ordered Ga$_{0.8}$Al$_{0.2}$P in I-4m2
functional: PBEsol
compression modulus: 85 GPa

Mg2STe in P3m1, +1.5% biaxial strain in the (0001) plane
functional: r2SCAN
unit-cell edge length a: 4.350 Å
c-axis lattice parameter: 6.885 Å
crystal density: 3.065 g cm⁻³
mean nearest-neighbour distance: 2.546 Å
minimum first-shell coordination distance d$_{min}$ of Mg: 2.441 Å
distance from magnesium to the furthest atom in its first coordination sphere: 2.810 Å

LaCu$_2$InO$_4$ in P-3m1
functional: HSE06
unit-cell edge length a: 3.596 Å
c-axis lattice parameter: 11.44 Å
crystal density: 5.763 g cm⁻³
mean nearest-neighbour distance: 1.944 Å
minimum first-shell coordination distance d$_{min}$ of Cu: 1.814 Å
distance from copper to the furthest atom in its first coordination sphere: 1.825 Å

MoS2 in R3m, on the lattice of MoSe2
functional: r²SCAN+rVV10+SOC
calculated smallest valence-to-conduction band gap at the same k-point: 1.295 eV

InGeTe$_2$ in R-3m, (0001)-plane biaxial strain: -1.5%
functional: BEEF-vdW
lowest q = 0 optical phonon frequency ν$_{opt}$ (minus sign if imaginary): 24.98 cm^-1

Tl$_2$SrPbBr$_6$ in R3
functional: r2SCAN
effective mass of electrons: 1.02 mₑ

Ti$_3$GaC in Pm-3m
functional: SG4
compression modulus: 165 GPa

NiO in R-3m, -2% strain applied along the [1-100] axis
functional: r²SCANh
remark: doubtful: the step to a band edge, which was taken from another method's bands, may not hold here
calculated bandgap: 3.97 eV
experimental value: unstrained NiO (R-3m): band gap = 4.0 eV (powder, O K-edge x-ray emission and absorption)

KN$_3$ in R-3m
functional: PBEsol
average volume per atom: 20.2 Å^3/atom
experimental value: KN3 (I4/mcm): volume = 16.62 Å³/atom (diffraction)

Hf$_2$PdPt$_3$ in P4mm
functional: r2SCAN
ΔE$_f$: -1.06 eV/atom

ZnO2 in Pa-3, -1.5% biaxial strain in the (001) plane
functional: AM05
average volume per atom: 9.5 Å^3/atom

AlLiSe2 in P-3m1, #164
functional: r2SCAN
Tr(κ$_L$)/3 at 300 K: 3.441 W m⁻¹ K⁻¹
κ$_L$ (⊥ c, 300 K): 4.326 W m⁻¹ K⁻¹
κ$_L$,c(300 K): 1.670 W m⁻¹ K⁻¹
isotopically pure lattice thermal conductivity κ$_{pure}$ at 300 K, averaged over x, y and z: 3.510 W m⁻¹ K⁻¹

TaPt2Cu in I4/mmm
functional: r2SCAN
intrinsic resistivity at 300 K: 29.0 μΩ cm

BaLa$_3$ in P4/mmm
functional: BEEF-vdW
single-crystal elastic constant C13: 13.72 GPa
single-crystal elastic constant C33: 32.05 GPa
single-crystal elastic constant C44: 12.56 GPa
VRH Poisson's ratio: 0.260
polycrystalline P-wave velocity: 2.504 km s⁻¹
v$_t$ (polycrystal): 1.425 km s⁻¹

Ni$_3$Ag in C2/m
functional: PBEsol
remark: doubtful: it relaxed to a cell whose proportions differ from the given one's by over 8%
average volume per atom: 12.1 Å^3/atom

Ag2B in P63/mmc
functional: r2SCAN
density of states within about 0.2 eV of the Fermi energy: 0.345 states/eV per atom